Simulation summary

| crystal | space group | system | theory | remark | highest Γ-point phonon frequency [cm⁻¹] | observed |
|---|---|---|---|---|---|---|
| Ga2AlSb3 | No. 156 | +1% isotropic strain within the (10-10) plane | DFT-PBEsol | without LO-TO splitting | 317 | - |
| ZrGeO4 | No. 115 | - | rigid-ion Morse (force field) | without LO-TO splitting | 1000 | ZrGeO4 (I41/a): highest zone-centre phonon 802 cm⁻¹ (powder, Raman spectroscopy) |
| InAl2NP2 | No. 156 | fixed GaAl2NP2 cell | DFT-PBE | without LO-TO splitting | 559 | - |
| Pb2ZrSnO6 | No. 123 | - | DFT-PBEsol | without LO-TO splitting | 751 | - |
| ZnMgFeH6 | No. 216 | - | DFT-PBEsol | without LO-TO splitting | 1962 | - |
| PdAgCuBi | No. 156 | - | PET-OMAD-S (machine-learned potential) | without LO-TO splitting | 191 | - |
| rock salt InN | - | - | DFT-PBEsol | without LO-TO splitting | 277 | InN (F-43m): highest zone-centre phonon 457 cm⁻¹ (film, Raman scattering) |
| rock salt NiH | - | - | DFT-PBEsol | without LO-TO splitting | 603 | - |
| Li3As | P6/mmm | - | SevenNet-0 (machine-learned potential) | without LO-TO splitting | 451 | - |
| LiZnF3 | No. 62 | - | SevenNet-0 (machine-learned potential) | without LO-TO splitting | 474 | - |
| CeFeCoGe2 | No. 119 | - | PET-OMat-S (machine-learned potential) | without LO-TO splitting | 301 | - |
| AgPbAs | P42/mmc | at 3 GPa | SevenNet-l3i5 (machine-learned potential) | without LO-TO splitting | 251 | - |